First-principles data

| formula | space group | experimental value | functional | volume [Å³/atom] |
|---|---|---|---|---|
| AlY<sub>3</sub>N<sub>4</sub> | P3m1, no. 156 | - | PBEsol | 15.8 |
| AuWK<sub>2</sub>F<sub>6</sub> | Fm-3m, no. 225 | - | CHGNet 0.3.0 (machine-learned potential) | 23.0 |
| Pb<sub>3</sub>La | Pm-3m, no. 221 | volume = 29.52 Å³/atom (diffraction) | PBEsol | 29.1 |
| cubic antiperovskite Ca<sub>3</sub>GeO | - | volume = 21.14 Å³/atom (diffraction) | PET-MAD-S 1.6 (machine-learned potential) | 20.8 |